When CuPt-ordered In$_{0.5}$Ga$_{0.5}$Sb ((11$\bar{2}$0) biaxial strain, ε = +2%) is calculated with PW91, the DOS within ~0.2 eV of E$_{F}$ is 0.031 states/eV per atom.

We ran GGA-PBEsol on Cu2CdGeTe4 (I-42m) (at 4 GPa) and found that its calculated band gap is 0.0 eV.

When PtZrS$_{4}$ (P2/m) ((100) biaxial strain, ε = -1.6%) is calculated with PBE+D3(BJ)-ATM, the strain energy per atom is 4.620 meV/atom and the direction-averaged in-plane stress σ$_{ip}$ (positive for tension) is -2.361 GPa.

When TiSnPb$_{2}$O$_{6}$ (Fm$\bar{3}$m) (under 1.5 GPa pressure) is calculated with r²SCAN, the atomic volume is 13 Å^3/atom.

When TiGeO4 (F-43m) is calculated with GGA-PBEsol, the lowest Γ-point phonon frequency excluding acoustic modes (imaginary reported as negative) is -55.86 cm-1.

When Pb4C3Ge (P-4m2) is calculated with GGA-PBEsol, the lowest Γ-point phonon frequency excluding acoustic modes (imaginary reported as negative) is 29.93 cm-1.

We ran PET-OMat-S (machine-learned potential) on ZrSi5N8 (I-4) (remark: without LO-TO splitting) and found that its maximum zone-center phonon frequency (no LO-TO splitting) is 939 cm-1.

When In4AsSb3 (P3m1) is calculated with GGA-PBE, the DOS within ~0.2 eV of E$_{F}$ is 0.036 states/eV per atom.

When CoZnTe2 (P-4m2) (-1.5% biaxial strain in the (001) plane) is calculated with BLYP, the total magnetic moment per atom is 0.0 Bohr magnetons per atom.

When CaK$_{2}$H$_{2}$Br$_{2}$ (P4/mmm) is calculated with HSE03, the calculated direct gap E$_{g}$,dir is 4.519 eV.

We ran GGA-PBEsol on a 2D sheet of VTe$_{2}$ and found that its in-plane ⟨Y$_{2D}$⟩ is 49.78 N/m and its largest local magnetic moment (spin contribution) is 0.882 μB.

When ordered Mg$_{0.25}$Zn$_{0.75}$O (P3m1) ((0001) biaxial strain, ε = +2%) is calculated with r²SCAN, the a is 3.316 Å, the lattice parameter c is 10.12 Å, the crystal density is 4.899 g/cc, the average nearest-neighbour interatomic distance is 1.987 Å, the minimum distance from Zn to its nearest neighbors is 1.988 Å and the distance from Zn to its farthest first-shell neighbor is 2.005 Å.

We ran HSE06+D3(BJ) on defect chalcopyrite In$_{2}$ZnSe$_{4}$ ((001) biaxial strain, ε = +2%) and found that its calculated band gap is 2.0 eV. As measured, unstrained In2ZnSe4 (defect chalcopyrite, I-4) has a band gap of 1.82 eV (298 K).

We ran PET-OMat-S (machine-learned potential) on LaSc2N3 (P-3m1) and found that its atomic volume is 14 Å^3/atom.

When WTa$_{2}$CN$_{2}$ (Amm2) is calculated with PET-MAD-S 1.6 (machine-learned potential), the bulk modulus K is 307 GPa.

When RhRu$_{3}$ (Pm$\bar{3}$m) is calculated with r²SCAN, the atomic volume is 14 Å^3/atom.

We ran PET-OMat-S (machine-learned potential) on Cd4SeTe3 (R3m) (+2% biaxial strain in the (10-10) plane) and found that its atomic volume is 35 Å^3/atom.

When a 2D sheet of Ti$_{2}$ZrHf$_{2}$S$_{10}$ (uniaxial ΔL/L$_{0}$ = +1% along the in-plane direction orthogonal to a shortest lattice vector) is calculated with revPBE, the directionally averaged hole effective mass (harmonic mean) is 0.213 m0.

We ran GGA-PBEsol on SnZrHfSiO$_{8}$ (Pmmm) and found that its enthalpy of formation is -2.8 eV/atom.

When TaRuSr$_{2}$O$_{6}$ (P4/mmm) ((001) biaxial strain, ε = +0.8%) is calculated with GGA-PBEsol, the total magnetic moment per atom is 0.1 Bohr magnetons per atom.

When Pb2ZrHfO6 (P4/mmm) (on the lattice of Pb2ZrTiO6) is calculated with GGA-PBE, the conduction-band effective mass is 0.25 m0.

We ran GFN1-xTB (tight binding) on ordered Sn$_{0.1}$Ge$_{0.9}$ (Imm2) (uniaxial strain ∥ [100]: +2.25%) and found that its calculated band gap is 0.0 eV. When Sn0.1Ge0.9 (alloy, Fd-3m) is measured, the smallest direct gap is 0.53 eV (film, 59 nm, 82 K, photovoltage spectroscopy).

When Ga5AlN6 (P3m1) (+2.4% biaxial strain in the (0001) plane) is calculated with MACE-MPA-0 (machine-learned potential), the atomic volume is 12 Å^3/atom.

We ran GGA-PBEsol on ZnCo2S4 (Fd-3m) (+1.2% biaxial strain in the (110) plane) and found that its directionally averaged hole effective mass (harmonic mean) is 1.797 m0, its strain energy per atom is 2.801 meV/atom and its direction-averaged in-plane stress σ$_{ip}$ (positive for tension) is 2.578 GPa.